rVV10 gives C8H5ClN4 (P-1, No. 2) (+0.5% (001) biaxial strain) a V/N of 11.1 Å³/atom. When unstrained C8H5ClN4 (P-1) is measured, the volume is 11.48 Å³/atom (187 K, diffraction).